Calculated properties

Mg3Zn3S2Te4 (Cm, #8) | PBEsol | volume per atom 27 Å3/atom
CaSnN2 (P4/nmm) | DSH | calculated Eg^dir 2.543 eV [observed: CaSnN2 (R-3m): band gap 2.3 eV (UV-vis diffuse reflectance)]
K2PI5 (I4mm, #107) | HSE06 (remark: doubtful: it includes the strain energy of another functional's geometry) | enthalpy of formation -0.9 eV atom⁻¹
BaSnS2 (Pm) | PET-OMAD-S (machine-learned potential) | Voigt–Reuss–Hill shear modulus 21.10 GPa | polycrystalline Young's modulus (Hill) 53.71 GPa | νH 0.273 | longitudinal wave speed cL in a polycrystal 3.706 km s⁻¹ | polycrystalline transverse sound velocity 2.071 km s⁻¹ | Debye temperature (elastic) 228.8 K [observed: BaSnS2 (monoclinic, P21/c): Debye temperature 198 K (powder, calorimetric, heat capacity)]
Li3CuAg2At6 (P31m) | PBEsol | electron effective mass 0.12 m₀
Mg3PtGa3Ge2 (P-62m, #189) | HSE06 (remark: without LO-TO splitting) | highest optical phonon frequency at Γ 235 cm⁻¹
InGa2Al3N6 (P3m1) | r2SCAN | min. optical phonon freq. at Γ (imag. as negative) 68.54 cm⁻¹ | average ε∞ 5.066 | mean long-wavelength refractive index 2.251
Al6P3As2Sb (P-4m2, #115) | PET-MAD-S 1.6 (machine-learned potential) | C44 53.18 GPa | νH 0.258 | Vickers hardness (empirical model) 6.058 GPa | longitudinal wave speed cL in a polycrystal 6.184 km s⁻¹ | polycrystalline transverse sound velocity 3.534 km s⁻¹ | Debye temperature (elastic) 413.1 K